crystal  symmetry  case  experiment  method  calculated bandgap energy [eV]
CaSnO2Se  Amm2, #38  -  -  LDA  0.00
TiO2 (titanium(IV) oxide)  Pnma, #62  -  TiO2 (phase not stated): band gap = 3.0 eV (298 K)  PBE  2.92
Fe2Pd  P-3m1, #164  -  -  LDA (VWN)  0.00
CaF2-type nickel disilicide  -  -2.4% uniaxial strain parallel to [001]  -  LDA (VWN)  0.00
YTaO4 (yttrium orthotantalate)  P-4m2, #115  pressure: 6 GPa  YTaO4 (phase not stated) at ambient pressure: optical gap = 5.0 eV (luminescence excitation spectrum)  GW (G0W0 from PBE)  3.66
TiGeO4  F-43m  on the lattice of SiGeO4  -  PBEsol  5.46
Pb4SnSe5  I4/mmm, #139  uniaxial strain ∥ [001]: +1.6%, transverse dimensions constant  -  WC  0.19
ordered ZnS0.5Te0.5  R3m, #160  biaxial ε∥ = +0.8%, (0001) plane  unstrained ZnS0.5Te0.5 (alloy): band gap = 2.36 eV  PBEsol  0.30
Cu2PdSn  F-43m, #216  -  -  r²SCAN  0.00
CdSnO2  P4/nmm, #129  pressure: 1.5 GPa  -  HSEsol  1.65
AgInSe2 (AISe)  R-3m, #166  +0.8% uniaxial strain parallel to [1-100]  unstrained AgInSe2 (I-42d): band gap = 1.18 eV  LDA  0.00
alpha-Zr  P63/mmc  +3.38% shear strain between [0001] and [1-100]  unstrained Zr (P63/mmc): band gap = 0 eV (a metal, no gap)  PBE  0.00